Simulation summary

We ran PBE0 on CdMn3Se4 in P3m1 (+0.8% biaxial strain in the (0001) plane) and found that its computed energy band gap is 2.29 eV.
When VNbO4 in Cmmm (spins ferromagnetic) is calculated with HSE03, the computed energy band gap is 0.00 eV.
When AgCl in Fm-3m (on the lattice of AgBr) is calculated with revPBE, the computed energy band gap is 1.40 eV. Measurements on unstrained AgCl (Fm-3m) find a band gap of 3.2 eV (298 K).
When Y2Sc3N5 in C2/m (+3% biaxial strain in the (100) plane) is calculated with PBE, the computed energy band gap is 0.00 eV.
When rhombohedral InGaO3 in #148 (+1.2% (0001) biaxial strain) is calculated with HSE06@PBE, the computed energy band gap is 3.11 eV. As measured, unstrained InGaO3 (β-Ga2O3 type, C2/m) has a band gap of 3.3 eV (approximate).
When monoclinic GaAl2N3 in #8 (ordered, space group Cm, 44% unlike pairs) is calculated with HSE03, the computed energy band gap is 4.23 eV. Experimentally, GaAl2N3 (alloy, P63mc) has a band gap of 4.87 eV (film, optical transmittance and reflectance).
When WCrS2Se2 in P3m1 (+3.38% shear strain between [11-20] and [0001]) is calculated with GW (G0W0@PBEsol), the computed energy band gap is 0.78 eV.
We ran GW (G0W0@PBE) on cubic BaZrO3 in Pm-3m (-1.2% biaxial strain in the (110) plane) and found that its computed energy band gap is 4.55 eV. Experimentally, unstrained BaZrO3 (perovskite, Pm-3m) has a band gap of 5.0 eV (powder, optical spectroscopy).
We ran GW (G0W0@PBE) on rhombohedral NaNbO3 in #160 and found that its computed energy band gap is 3.86 eV. Measurements on NaNbO3 (Pbcm) find a band gap of 3.4 eV (photoconductivity).
When monoclinic InGa3Al2P6 in #6 (under uniaxial strain of +1.5% in the [010] direction) is calculated with HSE06@PBE, the computed energy band gap is 2.23 eV.
We ran PBE+D3(BJ) on 2H-WSe2 (under uniaxial strain of +2% in the [11-20] direction) and found that its computed energy band gap is 0.85 eV. In the lab, unstrained WSe2 (P63/mmc) shows a band gap of 1.2 eV (indirect).
When spinel ZnGa2O4 in #227 is calculated with RPBE, the computed energy band gap is 2.40 eV.
We ran optB86b-vdW on alpha-cristobalite SiO2 in #92 (+1% (110) biaxial strain) and found that its computed energy band gap is 5.69 eV. In the lab, unstrained SiO2 (phase not stated) shows a band gap of 9.0 eV (300 K).
When VSnS2Se2 in P3m1 (+1.6% biaxial strain in the (0001) plane, other dimensions held) is calculated with LDA, the computed energy band gap is 0.00 eV.
When a sheet of TaSnS4 (+2.4% biaxial strain in its plane) is calculated with PBE, the computed energy band gap is 0.00 eV.
When trigonal In3Al5N8 in #156 (+4.5% strain along [0001], no Poisson relaxation) is calculated with GLLB-SC, the computed energy band gap is 0.89 eV.
When Pb2RuTiO6 in I4/m (on the lattice of Pb2RuSnO6) is calculated with PBEsol, the computed energy band gap is 0.00 eV.
When rhombohedral Tl3SbTe3 in #160 is calculated with GW (G0W0@PBE), the computed energy band gap is 0.97 eV.
When cubic perovskite CaHfO3 in Pm-3m is calculated with HSE06@PBE, the computed energy band gap is 5.36 eV.
When monoclinic Na2Cu4S3 in #12 (-1.2% (010) biaxial strain) is calculated with HSE06, the computed energy band gap is 0.91 eV.
When GaAl2PAs2 in P3m1 (at 1 GPa) is calculated with GW (G0W0@PBE), the computed energy band gap is 1.72 eV.
When HfPtSe4 in C2/m (-2.4% biaxial strain in the (100) plane) is calculated with r2SCAN+D3(BJ), the computed energy band gap is 0.00 eV.
When YScO3 in P3m1 is calculated with B3LYP, the computed energy band gap is 5.54 eV. In experiments on YScO3 (amorphous), the band gap is 6.0 eV (film).
When hexagonal Li6CSe in #187 (under 12 GPa pressure) is calculated with PBE, the computed energy band gap is 0.00 eV.